Simulation summary

C14 ScMn₂ (space group P6₃/mmc); AM05; E_f -0.17 eV/atom
KAg₂PS₄ (space group I4̄2m); RPBE; E_f -0.45 eV/atom
TlHgCl₃ (space group Pnma); RPBE (remark: it relaxed far from the starting structure); E_f -0.79 eV/atom
α-ZrW₂O₈; r2SCAN meta-GGA; E_f -2.66 eV/atom
CaTa4O11 (space group P6322); r²SCAN+rVV10, corrected for spin-orbit coupling; E_f -3.25 eV/atom
half-Heusler ZrNiSn (space group F4̄3m); RPBE; E_f -0.66 eV/atom
cubic Gd₂O₃; r²SCAN0; E_f -3.73 eV/atom; vs experiment: formation enthalpy -433.9 kcal/mol (body-centred cubic, 298.15 K)
CsCdInTe₃ (space group C2/c); BLYP; E_f -0.74 eV/atom
K₃Ta₂AsS₁₁ (space group Cc); HSE06+D3; E_f -0.95 eV/atom
cubic perovskite KMgF₃; HSEsol; E_f -3.45 eV/atom
Li₃Al₂ (space group R3̄m); r2SCAN meta-GGA; E_f -0.20 eV/atom
Cs₂ZnSn₃Se₈ (space group P2₁2₁2₁); r²SCAN+D4; E_f -0.80 eV/atom
Zn₂MoO₄(SeO₃) (space group P2₁); vdW-DF2; E_f -1.70 eV/atom
Pb₇Bi₄Se₁₃ (space group C2/m); BLYP (remark: it relaxed far from the starting structure); E_f -0.49 eV/atom
RhGa₃ (space group P4₂/mnm); r2SCAN meta-GGA; E_f -0.43 eV/atom; vs experiment: formation enthalpy -179.6 kJ/mol (powder, high-temperature direct synthesis calorimetry)
Cd₄As₂Br₃ (space group Pa3̄); r²SCAN+rVV10; E_f -0.61 eV/atom